Computed values

At the optB86b-vdW level, Zr3Al(0001) surface [P63/mmc] (7.5 Å film) shows a work function of 4.09 eV. According to r2SCAN+rVV10, neutral Va_Br in wurtzite lithium bromide (36-atom cell, Li-rich) (remark: doubtful: it includes the strain energy of another functional's geometry) has a defect formation enthalpy ΔH_f of 0.99 eV. At the PBEsol level, neutral Va_Zr (site 1 of 2) in HfZr3O8 [P-4m2] (48-atom cell, from the pure elements) shows a defect formation enthalpy ΔH_f of 16.59 eV. According to PET-OMat-S+D3(BJ) (machine-learned potential), S_Te in Sb3TeSe2 [P-3m1] (1 in 8) has a substitution energy E_sub of -0.17 eV. According to PBE+D3(BJ), SbI3Cl3F5 [P1] has an atomic volume of 26.9 A^3/atom. According to HSEsol, a (110) film of Ge2N2O (about 9 Å thick, with P for the outermost N) has an ionization potential (IP) of 6.12 eV. According to PBE, neutral Va_N (next to 3 Ga and 3 Y) in YScGaN3 [P3m1] (under -3% of biaxial strain in the (0001) plane, 24-atom cell, from the pure elements) has a defect formation enthalpy ΔH_f of 2.18 eV. At the r2SCAN+D3(BJ) level, thorium tritelluride [P21/m] shows a heat of formation of -1.15 eV/atom. According to MACE-MPA-0+D3(BJ) (machine-learned potential), a sheet of In4Se3S [Cm] (2 layers) has a cleavage energy E_cl of 0.29 J m-2. According to LDA, TiSiC2 [P3m1] has a theoretical largest eigenvalue gap in the neighborhood of the Fermi level of 0.907 eV and a theoretical occupied-unoccupied gap of 0.907 eV. At the MS2 level, LiBiI4 [Imma] (remark: doubtful: it includes the strain energy of another functional's geometry) shows a heat of formation of -0.84 eV/atom. According to rev-vdW-DF2, Nb3Se5S [Cm] (remark: doubtful) has an electronic DOS in a window of about ±0.4 eV centered on the Fermi energy of 0.722 states/eV per atom. According to PBE, the (110) surface of rock-salt AgCl [Fm-3m] (3.8 Å film) has a theoretical E_g^dir of 1.759 eV. When bulk AgCl (Fm-3m) is measured, the smallest direct gap is 5.15 eV (single crystal, direct transition at zone centre). According to HSE06+D3(BJ), a (110) slab of zinc sulfide (about 10 Å thick, with Se for the outermost S) has a theoretical E_g^dir of 3.251 eV. At the RPBE level, Zr_Ti in TiAu2 [I4/mmm] (under -0.8% of biaxial strain in the (001) plane, 20% Zr) shows an electronic DOS in a window of about ±0.4 eV centered on the Fermi energy of 0.569 states/eV per atom, a spin polarization near the Fermi level of 31.42 %, a net spin magnetisation per cell of 2.18 Bohr magnetons and a maximum spin magnetic moment on a single atom of 0.414 Bohr magnetons. At the r²SCAN level, N substituting for C (next to 1 Si) in HfSiC2 [P3m1] (1 in 16) shows a substitution energy E_sub of -2.53 eV. At the PW91 level, Ni2Cu3(001) surface [C2/m] (15.9 Å film) shows a magnetic moment of 0.07 μB/atom. According to PBE, Fe2CoNi(110) surface [P4/mmm] (8.2 Å film) has an avg. NN distance r_NN of 2.410 Å, a film thickness measured between the outermost atomic centers of 6.350 Å and a smallest interatomic separation of 2.382 Å. At the GFN1-xTB (tight binding) level, neutral W_Mo in WMoSe4 [P-6m2] (under +0.75% of biaxial strain in the (0001) plane, 24-atom cell) shows a theoretical largest eigenvalue gap in the neighborhood of the Fermi level of 1.167 eV and a theoretical occupied-unoccupied gap of 1.167 eV. Experimentally, Mo0.5W0.5Se2 (monolayer, P63/mmc) has an optical gap of 1.63 eV (monolayer, 12 K, photoluminescence). According to rev-vdW-DF2, Re_Mo in TiMoS4 [P-6m2] (1 in 4) has an electronic DOS in a window of about ±0.4 eV centered on the Fermi energy of 0.244 states/eV per atom. According to PBEsol, AgGaSeS [I212121] has a maximum phonon frequency at Γ (simulation cell) of 333.2 1/cm and an energy of mixing ΔE_mix (reference states: AgGaS2 and AgGaSe2, both in space group I-42d) of 4.932 meV atom⁻¹. According to PBE, RhCuAl4 [I422] has an electronic DOS in a window of about ±0.2 eV centered on the Fermi energy of 0.379 states/eV per atom. At the HSE06@PBE level, sodium antimonite(001) surface [C2/c] (6.6 Å film) shows a theoretical E_g^dir of 2.804 eV. According to PET-OMAD-S (machine-learned potential), neutral S_i in Mg6S5Se [P3m1] (36-atom cell, from the pure elements) has a defect formation enthalpy ΔH_f of 1.10 eV.